Task: estimate the GFN1-xTB (tight binding) result for NbTi5C2N2 [C2] (remark: without LO-TO splitting).
Answer: highest-frequency Γ mode without LO–TO splitting 598 1/cm

Q: What does PET-OMat-S+D3(BJ) (machine-learned potential) give for Na₂Si₂Se₅ [Cmcm] (biaxially strained by -0.75% in the (100) plane)?
A: The atomic volume is 25.5 Å3/atom.

Q: What does LDA give for t-ZrO₂ (ε = +3.6% along [110], all other strain components zero)?
A: The strain-induced change in total energy is 21.01 meV atom⁻¹ and the axial stress under uniaxial loading (tensile positive) is 16.89 GPa.

Task: estimate the PBE result for TiVO₄ [I4̄m2] (initially I4̄m2).
Answer: DOS within ~0.2 eV of EF 0.548 states/eV per atom, spin polarization near the Fermi level 95.45 % and maximum spin magnetic moment on a single atom 0.978 Bohr magnetons

Q: What does PBE give for ordered Sn₀.₂Si₀.₈C [P3m1] (ε_[11̄00] = -3%, uniaxial)?
A: The average strain perpendicular to the loading direction is 0.510 %.

Task: estimate the PBEsol result for Ti₃Co₂NiSi₃ [Amm2] (ε_[100] = -3%, uniaxial).
Answer: longest Ti–X distance (X = first-shell neighbor) 3.151 Å and average strain perpendicular to the loading direction 1.140 %

Task: estimate the GW (G₀W₀@PBEsol) result for Li₇AgO₄ [P4̄3m].
Answer: calculated minimum direct band gap 4.207 eV

Task: estimate the WC result for PdNi₆Cu₂Sn₃ [P3̄m1].
Answer: DOS within ~0.4 eV of EF 0.562 states/eV per atom

Task: estimate the PBE result for FeSb2 [Pnnm].
Answer: atomic volume 20.6 Å3/atom
Experimentally, it has a volume of 20.32 Å³/atom (diffraction).

Q: What does PET-MAD-S 1.6 (machine-learned potential) give for Li₃Al₂ [R3̄m] (biaxially strained by +3% in the (0001) plane)?
A: The strain-induced change in total energy is 10.97 meV atom⁻¹ and the ⟨σ∥⟩ (tension positive) is 3.365 GPa.

Q: What does PET-OMat-S (machine-learned potential) give for CuNiCl₄ [Cmmm] (remark: doubtful: it relaxed to a cell whose proportions differ from the given one's by over 8%)?
A: The ΔEf is -0.71 eV atom⁻¹.

Q: What does LDA give for a free-standing 2D crystal of KBiCl₄?
A: The E_vac − E_CBM is 5.01 eV.